DFT results

DFT-r2SCAN predicts that SnAg6Sb (space group Pmm2) has a cell volume per atom of 19.1 Å³/atom.
vdW-DF3-opt1 gives Ba6MoWO12 (space group R-3) a cell volume per atom of 18.2 Å³/atom.
DFT-r2SCAN predicts that Pt3IrB8 (space group Fmm2) has a cell volume per atom of 9.9 Å³/atom.
DFT-r2SCAN gives TaYN2O (space group Ima2) a cell volume per atom of 12.4 Å³/atom.
DFT-HSE06 gives Al2RuTi (space group F-43m) a cell volume per atom of 14.1 Å³/atom.
HSEsol gives TaV3Pt4 (space group Fmm2) a cell volume per atom of 14.2 Å³/atom.
DFT-HSE06 predicts that ordered Li0.5Na0.5PbBr2Cl (space group P1) has a cell volume per atom of 30.8 Å³/atom.
DFT-r2SCAN gives In8AuPd6 (space group R-3) a cell volume per atom of 19.8 Å³/atom.
DFT-PBEsol gives InRuZr6Si (space group P-6) a cell volume per atom of 20.2 Å³/atom.
MACE-MPA-0 (machine-learned potential) predicts that Nb3TaTi (space group C2/m) has a cell volume per atom of 18.1 Å³/atom.
DFT-PBEsol predicts that Al2DySi2 (space group P-3m1) (remark: not the ground state) has a cell volume per atom of 19.6 Å³/atom. In experiments on it, the volume is 19.93 Å³/atom (diffraction).
DFT-PBEsol gives Ru2Ba6N6O (space group R-3) a cell volume per atom of 20.7 Å³/atom.